Simulation summary

Al5BN6 [P3m1] (at 5 GPa) was studied in r2SCAN meta-GGA, where its hole conductivity effective mass (directional harmonic mean) equals 0.836 m_0.
TiWTe8 [P422] (+2.4% biaxial strain in the (001) plane, other dimensions held) was studied in r2SCANh, where its calculated electronic band gap equals 0.0 eV.
Within GGA-PBEsol, Mn₂Ir₃Au₃ [P4̄m2] (fixed Mn₂Co₃Au₃ cell) is found to have a mean NN distance of 2.645 Å and a ⟨d⟩ from the Ir site to its 12 NNs of 2.669 Å.
karrooite (MgTi₂O₅) (+2% isotropic strain within the (001) plane) was studied in GGA-PBE, where its mean atomic volume equals 12 A^3/atom. Experiment gives unstrained MgTi2O5 (Cmcm) a volume of 11.37 Å³/atom (diffraction).
wurtzite AgI was studied in HSE06@PBE, where its calculated direct gap E_g,dir equals 2.451 eV. Measurements on AgI (P63mc) find a band gap of 2.8 eV (wurtzite, 300 K).
LaAgPb₅ [P4/mmm] (+0.75% isotropic strain within the (001) plane) was studied in GGA-PBEsol, where its mean atomic volume equals 29 A^3/atom.
Within rigid-ion Morse (force field), Ba₃Ti₂SnO₉ [Cmmm] (-1% isotropic strain within the (001) plane) is found to have a ΔE vs. the undeformed cell of 2.093 meV atom⁻¹ and a mean in-plane stress σ_∥ (positive = tensile) of -2.586 GPa.
Within GGA-PBE, TaMnFe4 [P-6m2] is found to have a mean atomic volume of 13 A^3/atom.
Within GGA-PBEsol, rhombohedral LiNiO₂ (+1.6% isotropic strain within the (0001) plane) is found to have a unit-cell parameter a of 2.903 Å, a c of 13.83 Å, a calculated density of 4.816 g cm⁻³, a mean NN distance of 1.997 Å, a d_min(Ni–first shell) of 1.957 Å and a longest Ni bond length in the first coordination shell of 1.957 Å. In the lab, unstrained LiNiO2 (O3 layered, rhombohedral, R-3m) shows a = 2.887, c = 14.227 Å. In the lab, unstrained LiNiO2 (layered, R-3m) shows a density of 4.8 g/cm³ (theoretical (crystallographic) density).
Li₅NCl₂ [R3̄m] (-0.75% uniaxial strain parallel to [11̄00]) was studied in GGA-PBEsol, where its mean atomic volume equals 13 A^3/atom.
Within SCAN, YTe [P6̄m2] is found to have a mean atomic volume of 29 A^3/atom. As measured, YTe (Fm-3m) has a volume of 28.57 Å³/atom (diffraction).
Within GGA-PBE, CaLuScTe₂Se₂ [P2/m] is found to have a hole conductivity effective mass (directional harmonic mean) of 0.266 m_0.
Within CHGNet 0.3.0 (machine-learned potential), NaAg₃Li₄S₄ [P4̄3m] (+1% isotropic strain within the (001) plane) is found to have a ΔE vs. the undeformed cell of 0.435 meV atom⁻¹ and a mean in-plane stress σ_∥ (positive = tensile) of 0.366 GPa.
Within HSE06@PBE, a freestanding sheet of InS (ε_xx = +4.5%, other strain components zero, x ∥ shortest lattice vector) is found to have a calculated electronic band gap of 2.3 eV.
A sheet of GeBiSbTe4 was studied in WC, where its electron affinity equals 4.3 eV.
rutile GeO₂ [P4₂/mnm] was studied in GGA-PBEsol, where its hole conductivity effective mass (directional harmonic mean) equals 1.267 m_0.
rock-salt LiCl was studied in WC, where its mean atomic volume equals 16 A^3/atom. Experiment gives LiCl (Fm-3m) a volume of 17.00 Å³/atom (diffraction).
Within RPBE, GaAlN₂ [Cm] (remark: doubtful: it includes the strain energy of another functional's geometry) is found to have an E_form of -0.7 eV per atom.
Pb₃HgSTe₃ [P3m1] was studied in PET-OMat-S (machine-learned potential), where its mean atomic volume equals 40 A^3/atom.
LaSb₂As₃ [P6̄m2] (-0.75% isotropic strain within the (101̄0) plane) was studied in r2SCAN meta-GGA, where its c equals 10.62 Å, its calculated density equals 6.397 g cm⁻³, its mean NN distance equals 2.933 Å, its d_min(As–first shell) equals 2.893 Å, its longest As bond length in the first coordination shell equals 3.069 Å and its strain along the (101̄0) plane normal equals 0.777 %.
Ag2Cu3Al3 [C2/m] (at 6 GPa) was studied in PET-OMat-S (machine-learned potential), where its mean atomic volume equals 14 A^3/atom.
Within optB88-vdW, Hf₂Ta₃V₂C₇ [R3m] (+2.4% isotropic strain within the (0001) plane) is found to have a calculated electronic band gap of 0.0 eV.
C16 Zr₂Ni was studied in GGA-PBE, where its mean atomic volume equals 18 A^3/atom. In the lab, it shows a volume of 18.32 Å³/atom (diffraction).
CrB-type ScSi [Cmcm] was studied in revTPSS, where its DOS within ~0.2 eV of E_F equals 0.513 states/eV per atom and its ⟨v_F⟩ equals 4.324 10⁵ m/s.